Calculated properties

At the r2SCAN level, Ca₇Ni₄Sn₁₃ [P4/m] shows a cell volume per atom of 24.0 Å3/atom. Measurements on Ca7Ni4Sn13 (P4/m) find a volume of 24.01 Å³/atom (diffraction). At the r2SCAN level, Mn₂Ni₃Ge₃ [P6₃/mcm] shows a net spin moment of 0.98 μ_B/atom. According to r²SCAN+U, K₂MnV₄O₁₂ [P2₁/c] has a cell volume per atom of 16.1 Å3/atom. When it is measured, the volume is 16.13 Å³/atom (293 K, diffraction). According to r²SCAN+U, KLi2MnF6 [R-3] (remark: the magnetic order is undecided) has a net spin moment of 0.40 μ_B/atom. According to HSE06, CaHg6F8 [R-3m] has a theoretical smallest direct band-gap energy E_g,dir of 3.64 eV. According to r²SCAN+U, NaTiF4 [Pbcn] has a maximum local magnetic moment of 0.69 Bohr magnetons, a saturation magnetisation μ_0M_s of 0.00 T and an energy advantage of parallel spin alignment over the best alternative arrangement of -6 meV per magnetic atom. According to r2SCAN, Ni5Ga4 [P-31m] has a formation energy of -0.34 eV/atom. According to r²SCAN0, strontium hexafluorosilicate [R3̄m] has a theoretical band gap of 11.64 eV. At the r2SCAN level, CoOsBe [Imma] shows a formation energy of -0.09 eV/atom. At the r2SCAN level, KTi2OTe2 [P4/mmm] shows a formation energy of -1.68 eV/atom. According to PBE, WMoSi4 [P6222] has a crystallographic density D_x of 7.98 g cm⁻³, an energy relative to competing phases of 32 meV per atom, a crystal binding energy relative to isolated atoms of 5.88 eV/atom and a DOS at the Fermi level of 0.032 per eV per atom. At the PBE level, NaCuFeF6 [C2/c] shows a cell volume per atom of 12.6 Å3/atom. According to HSE06, CsRbS [P4/nmm] has a theoretical band gap of 3.16 eV. At the r2SCAN level, Cs₅Cu₄O₉ [Immm] shows a net spin moment of 0.00 μ_B/atom. According to PBEsol+DMFT at 600 K with a fixed double counting, Ni₄PtAu [P4/mmm] (double counting: fixed, kelvin: 600) has a minimum of the magnetic-ion character at the VBM and at the CBM (DMFT, 0 if gapless or if the gap is set by a wide band) of 0.0 %. According to r2SCAN, TlUO₃ [Fd3̄m] has a maximum local magnetic moment of 0.84 Bohr magnetons, a saturation magnetisation μ_0M_s of 0.00 T, a magnitude of the spin polarization at the Fermi level of 0.0 % and an energy advantage of parallel spin alignment over the best alternative arrangement of -9 meV per magnetic atom. According to r²SCAN+rVV10, LiEuCl3 [R3c] has a formation energy of -2.49 eV/atom. At the r2SCAN level, CuCoO(AsO₄) [C2/c] shows a maximum local magnetic moment of 0.64 Bohr magnetons, a saturation magnetisation μ_0M_s of 0.00 T and an energy advantage of parallel spin alignment over the best alternative arrangement of -9 meV per magnetic atom. According to PBE, zinc germanium nitride [Pmn2₁] has a cell volume per atom of 12.0 Å3/atom. Measurements on ZnGeN2 (Pna21) find a volume of 11.40 Å³/atom (diffraction). According to HSE06, hexagonal Bi₂Ge₂Te₅ has a theoretical band gap of 0.98 eV. According to G0W0 from r²SCAN, Sr₃CaSiI₄ [C2/m] (start: r²SCAN) has a minimum direct gap from r²SCAN-based G₀W₀ of 1.25 eV and an offset of the smallest direct gap above the band gap in G0W0 starting from r2SCAN of 0.02 eV. According to r2SCAN, CsMgAuTe₂ [Cmme] has a cell volume per atom of 36.4 Å3/atom. According to r2SCAN, Li₁₃Sn₅ [P3̄m1] has a formation energy of -0.44 eV/atom. According to r²SCAN+rVV10, RbAgHfTe₃ [Cmcm] has a net spin moment of 0.00 μ_B/atom. At the PBE level, LaIrCuGe₂ [P4/nmm] shows a shear modulus G of 41 GPa and a modulus of elasticity of 109 GPa. At the r²SCAN+D4 level, silver iodide [P4₂/ncm] shows a cell volume per atom of 34.3 Å3/atom. Experiment gives AgI (P6mm) a volume of 34.45 Å³/atom (diffraction). According to PBE, Cs₆CdP₂Te [R3̄m] has a formation energy of -0.56 eV/atom. At the r²SCAN+U level, MnFeF4 [Pm] (remark: the magnetic order is undecided) shows a maximum local magnetic moment of 4.29 Bohr magnetons, a saturation magnetisation μ_0M_s of 0.80 T and an energy advantage of parallel spin alignment over the best alternative arrangement of -9.9 meV per magnetic atom. According to r2SCAN, Cs₂NaMoF₆ [Fm3̄m] has a cell volume per atom of 17.2 Å3/atom. According to r²SCAN+rVV10, CrO(SeO₄) [C2/c] has a maximum local magnetic moment of 1.71 Bohr magnetons, a saturation magnetisation μ_0M_s of 0.27 T, a magnitude of the spin polarization at the Fermi level of 100 % and an energy advantage of parallel spin alignment over the best alternative arrangement of 1 meV per magnetic atom. At the r2SCAN level, thorium oxyfluoride [P6₃/m] shows a cell volume per atom of 15.5 Å3/atom. According to r²SCAN+D4, heptasulfur monoxide [P2₁] has a crystallographic density D_x of 2.14 g cm⁻³ and an energy relative to competing phases of 67 meV per atom.